Calculated properties

Mo(110) bonded to YOF(0001) was studied in r2SCAN+rVV10 (remark: this method failed a lab check: a work of adhesion's change between two substrates), where its work of interfacial separation per unit area equals 0.620 J m⁻², its interfacial work of adhesion (bounded above by 2γ of the metal) equals 0.617 J m⁻² and its Young's contact angle equals 145 deg.

Within r2SCAN+rVV10 with HSE06 band edges, Fm-3m CaS(100) on Fm-3m MgSe(100) is found to have a VBM of CaS relative to MgSe of -0.886 eV and a CBM of CaS relative to MgSe of -0.0279 eV.

ZnV2O6(001) [C2/m] deposited on Si(110) [Fd-3m], coincidence cell 2 was studied in r2SCAN+rVV10, where its interface separation energy equals 0.851 J m⁻², its smallest cross-interface atomic separation equals 1.73 angstrom and its interface dipole potential step ΔV equals -0.0372 eV.

I4/mmm ZrAl3(101) on P63/m AcBr3(10-11) was studied in r2SCAN+rVV10 with HSE06 band edges (remark: this method failed a lab check: a barrier's change between two metals on one substrate), where its electron Schottky barrier equals 1.44 eV and its hole Schottky barrier equals 3.49 eV.

Mo(110) bonded to W-terminated WC(0001) was studied in r2SCAN+rVV10, where its work of interfacial separation per unit area equals 6.15 J m⁻², its interfacial work of adhesion (bounded above by 2γ of the metal) equals 6.15 J m⁻², its Young's contact angle equals 34.5 deg and its equilibrium interface separation d_eq equals 2.33 angstrom.

RbLaSe2(10-14) [R-3m] covered by Au(111) [Fm-3m], coincidence cell 2 was studied in r2SCAN+rVV10 with HSE06 band edges (remark: this method failed a lab check: a barrier's change between two metals on one substrate), where its electron Schottky barrier equals 1.37 eV and its hole Schottky barrier equals 1.50 eV.

AlP(110) [F-43m] deposited on PbPo(110) [Fm-3m] was studied in r2SCAN+rVV10, where its interface separation energy equals 0.580 J m⁻², its smallest cross-interface atomic separation equals 2.78 angstrom and its interface dipole potential step ΔV equals 0.826 eV.

Pnnm Zr2Se(010) on P63/mmc Zr2N2S(10-10) was studied in r2SCAN+rVV10 with HSE06 band edges (remark: this method failed a lab check: a barrier's change between two metals on one substrate), where its electron Schottky barrier equals -0.0281 eV and its hole Schottky barrier equals 1.46 eV.

Fm-3m NiSi2(111) on C2/c NdNbO4(22-1) was studied in r2SCAN+rVV10 with HSE06 band edges (remark: this method failed a lab check: a barrier's change between two metals on one substrate; 4f levels left out), where its electron Schottky barrier equals 0.951 eV and its hole Schottky barrier equals 4.23 eV.

antiperovskite Sc3InN (Pm-3m) was studied in r2SCAN meta-GGA, where its modulus of elasticity in shear equals 89 GPa and its Young's modulus E equals 212 GPa.

Mo3B2(100) [P4/mbm] deposited on W(110) [Im-3m] was studied in r2SCAN+rVV10, where its interface separation energy equals 5.62 J m⁻², its smallest cross-interface atomic separation equals 2.19 angstrom and its contact potential difference equals -0.265 eV.

B20 RuSi was studied in evGW0 from r2SCAN, where its smallest direct gap from eigenvalue self-consistent GW0 equals 0.60 eV. As measured, RuSi (P213) has a band gap of 0.26 eV (electrical transport).

Pd3P2S8(0001) [P-3m1] deposited on MoSe2(0001) [P6_3/mmc] was studied in r2SCAN+rVV10, where its interface separation energy equals 0.128 J m⁻², its smallest cross-interface atomic separation equals 3.58 angstrom and its interface dipole potential step ΔV equals -0.0289 eV.

VP(10-10) [P6_3/mmc] deposited on Na(110) [Im-3m] was studied in r2SCAN+rVV10, where its interface separation energy equals 1.18 J m⁻², its smallest cross-interface atomic separation equals 2.71 angstrom and its contact potential difference equals 2.00 eV.

Fm-3m Ag(111) on P212121 As2O5(101) was studied in r2SCAN+rVV10 (remark: this method failed a lab check: work of separation), where its interface separation energy equals 1.04 J m⁻².

R32 Ni3S2(10-11) on I4/mmm BaO2(110) was studied in r2SCAN+rVV10 (remark: this method failed a lab check: work of separation), where its interface separation energy equals 0.636 J m⁻².